First-principles data

gas-phase reaction Al(N(CH3)2)2(CH3O) → Al(N(CH3)2)2 + CH3O by a collision-limit estimate on CCSD(T)//PBE0-D3(BJ) with Lindemann falloff (remark: not checked against measurements) => upper bound on the rate constant as log10(k/s⁻¹), 300 °C, 100 Pa N2 -25.3
clean W(110), C atom (bonded to 3 H and C; one of 3 alike) of intact adsorbed (2,4-dimethylpentadienyl)(ethylcyclopentadienyl)ruthenium, surface coverage 0.88 nm⁻² by PBEsol ΔSCF on r2SCAN+rVV10 geometries (remark: its lab check passed, but had no case like this; partly dissociated, with a bond stretched by over 18%) => C 1s core-level binding energy relative to EF (calibrated against one experimental peak) 285.00 eV
surface reaction CH2C(C)CH_ads → CH2CC_ads + CH_ads on Ru(0001) with an O precoverage of 3.9 × 10¹⁴ atoms/cm², simulation cell of 1.02 nm² in the surface plane by rev-vdW-DF2 => C···C distance in the TS, breaking bond 1.90 Å, absolute value of the transition-state imaginary frequency, frozen slab 420 cm-1, Bader charge on the adsorbate in the transition state (net) -0.88 e, change in forward activation energy on including zero-point energy -0.08 eV
near-surface H diffusion into the Al-terminated Al3Ta(110) slab, the most weakly bound atom of an adsorbed layer of 10.0 H atoms/nm² (7 per cell), with the others left on the surface, from its most stable site on the surface to that up to 2.15 Å deep, no tunneling by rev-vdW-DF2 + harmonic transition-state theory (remark: not checked against measurements) => base-10 logarithm of the rate constant in s⁻¹ at 200 °C 3.7, base-10 logarithm of the rate constant in s⁻¹ at 300 °C 5.4, base-10 logarithm of the rate constant in s⁻¹ at 400 °C 6.5
gas-phase dissociative electron attachment e⁻ + PCl2(OtBu) → PCl2 + OtBu⁻ by B2GP-PLYP-D3(BJ)//ωB97X-D3(BJ) (remark: not checked against measurements) => thermochemical threshold at 0 K 1.89 eV
elementary step AlHF2* + * → AlHF* + F* on Mo(110) by RPBE//rev-vdW-DF2 (remark: a bond is so stretched that an adsorbate may be little more than its pieces) => energy barrier for the surface reaction from the adsorbed initial state 0.65 eV
N adlayer on the Ir(111) surface, simulation cell of 1.03 nm² in the surface plane by harmonic free energies on r2SCAN+rVV10//rev-vdW-DF2 (remark: rough, and ignores reactions) => equilibrium surface coverage at 200 °C under 10 Pa of N2 0.0 per nm², equilibrium surface coverage at 300 °C under 10 Pa of N2 0.0 per nm², equilibrium surface coverage at 400 °C under 10 Pa of N2 0.0 per nm²
clean (010)-oriented NiSi surface (Pnma convention, b shorter than a and c), surface Ni atom (bonded to 4 Si, and to O of the adsorbate; 0.1 Å above the adsorbate-free surface's top heavy atom) beside intact adsorbed HCOOH, surface coverage 0.89 nm⁻² by r2SCAN+rVV10 (remark: the thin slab distorts; the surface is metastable, as it has a lower form) => distance from Ni to its nearest bonded Si neighbour 2.21 Å, longest Ni–Si bond length 2.33 Å, distance from surface Ni to the bonded O atom of the adsorbate 2.08 Å
P42/mnm phase of SnO2 in which zirconium substitutes for 2.08% of the tin atoms (5.7×10²⁰ dopants per cm³), periodic charge-neutral doping, pristine r2SCAN lattice constants, SOC not included by TASK on r2SCAN geometries (remark: not checked against measurements) => number of itinerant carriers in the host bands per dopant 0.00
IrSi(011) surface step from IrCl(CO)3* + SiCl3* to Ir(CO)3* + SiCl4* (terminating layer Si, crystal axes b < a < c) by r2SCAN+rVV10//rev-vdW-DF2 (remark: this method puts whole depositions too far uphill) => ΔEr (each adsorbed species calculated separately) 0.87 eV
O vacancy holding two H in amorphous InGaZnO4 (cooled at 270 K/ps), mean over sites, Fermi level at the conduction band minimum, against ½O2 and ½H2 by HISS (remark: a learned potential made the glass; not checked against measurements) => formation energy at charge +2 3.54 eV, formation energy at charge 0 3.84 eV
HCl adsorbed on the Cl-precovered (4.8 nm⁻²), Si-terminated (112) surface of tetragonal MoSi2, simulation cell of 1.24 nm² in the surface plane by r2SCAN+rVV10//rev-vdW-DF2 (remark: the same calculation in rev-vdW-DF2 missed its lab check on clean surfaces) => adsorption energy (negative values indicate binding) -0.24 eV, ΔΔE_ads vs. clean surface (positive = weaker binding) 0.05 eV
regular Hf-O bond near the interface of amorphous HfO2 on monolayer WSe2, 2.4 Å into the amorphous HfO2 from interface 1, total charge 0, reaction: Hf-O + H2O → Hf-OH + H-O by RPBE (remark: one path at one site in one model; not checked against measurements) => initial-state energy relative to the isolated neutral site and gas-phase H2O 0.17 eV, saddle-point energy relative to the neutral site and H2O at infinite separation 1.18 eV
hexagonal La2O3, O(i), charge +1, spin 1/2, about Ci symmetry, nucleus: La with 7 O at 2.36 to 2.73 Å, 4.73 Å from the atom with the most spin, mean of 2 alike by HSE06 (remark: this charge is never the stable one; the isotropic part lacks core polarization) => smallest-magnitude principal value of the HFC tensor A(¹³⁹La) 0.24 MHz, intermediate-magnitude principal value of the ¹³⁹La hyperfine tensor 0.29 MHz, ¹³⁹La A-tensor principal component (largest in magnitude) 2.73 MHz
H-passivated Si(100)-2×1 with each dimer atom bonded to one H, reaction Si-H* + HfCpCl3 → Si-HfCl3* + CpH (HfCpCl3 = trichloro(cyclopentadienyl)hafnium), lateral cell area: 1.18 nm² by rev-vdW-DF2//r2SCAN+rVV10 (remark: r2SCAN+rVV10 missed its lab check on barriers; the saddle may be that of another motion) => ETS − EIS, with the adsorbed state as initial state (IS) 1.88 eV, energy of the transition state with respect to the separated reactants 1.43 eV
perovskite-type SrZrO3, P21/c film in (111) orientation, strained -2% along both in-plane directions by r2SCAN+rVV10 (remark: not checked against measurements) => strain energy referenced to the fully relaxed, stress-free cell 49.5 meV per formula unit, in-plane stress (σxx + σyy)/2 (tensile positive) -6.2 GPa
one Sb atom on substrate-free monolayer 1H-MoSe2 with one vacant Mo site by HSE06+rVV10 on r2SCAN+rVV10 geometries (remark: the same calculation in r2SCAN+rVV10 missed its lab check) => E_bind at the most favourable binding site, free-atom reference, positive when bound 4.95 eV, energy at the most stable site relative to an adatom on the pristine sheet -4.61 eV
intermediate in the aqueous cleavage of the Ge-Ge bond of GeH(GeH3)(OH)-GeH3 (a cluster model of germanium) by HF2⁻, 3 further explicit waters, etchant at 1 mol/L, direct path with no adduct; at this point: with the bond broken and a new group on the center by ωB97M-V/SMD//B3LYP-D4 => IAO partial charge of the central Ge 1.08 e, leaving-germanium IAO charge -0.40 e, Wiberg bond order of the new Ge–F bond 0.57
F adatom on freestanding monolayer 1T-ZrSe2 by HSE06 (remark: a carrier spreads over the cell; such sites, shapes and spins missed their lab check) => overall spin moment when the charge is 0 1 Bohr magnetons, shortest F–Zr bond length, charge state 0 1.92 Å, height of fluorine above the surface atomic plane of the 2D layer (charge state 0) 1.15 Å, atomic charge of F by Bader partitioning, total charge 0 -0.70 e
wurtzite ZnO doped with 25% Be on the cation sites, (0001) epitaxial film, -3% biaxial strain, alloy modeled by one Zn36Be12O48 SQS by r2SCAN+rVV10 (remark: not checked against measurements) => static relative permittivity εr normal to c at constant strain 7.93, c-axis static dielectric constant, strain-clamped 9.62
GaN (P63mc), Se on N's site at the prismatic stacking fault on (11-20), with a shift of 1/2[1-101], charge +1 by PBEsol on r2SCAN geometries (remark: not checked against measurements) => segregation energy at the site closest to the fault plane (negative = bound) -0.471 eV
rock-salt TaC (#225) by rev-vdW-DF2 => mean atomic volume 11.1 Å³/atom [observed: volume = 11.04 Å³/atom (diffraction)]
two-atom system of uncharged F and Cu in free space, lowest unrestricted SCF solution located by scalar-relativistic r2SCAN => expectation value of the S² operator with the atoms 0.45 Å apart 0.00, expectation value of the S² operator with the atoms 0.5 Å apart 0.00, expectation value of the S² operator with the atoms 0.6 Å apart 0.00, expectation value of the S² operator with the atoms 0.7 Å apart 0.00, expectation value of the S² operator with the atoms 0.8 Å apart 0.00, expectation value of the S² operator with the atoms 0.9 Å apart 0.00
alpha-quartz SiO2, B(Si)-Zr(Si), charge -1, atom: B with 4 O at 1.46 to 1.49 Å, part of the defect by r2SCAN ΔSCF (remark: such values missed their lab check, which had only other elements) => B 1s core-level shift with respect to B_Si in the -1 charge state -0.37 eV, initial-state term of ΔEB(B 1s) (reference: B on the Si site, defect charge -1) -0.19 eV, core-hole screening contribution to the B 1s binding-energy shift with respect to substitutional B_Si with charge -1 -0.18 eV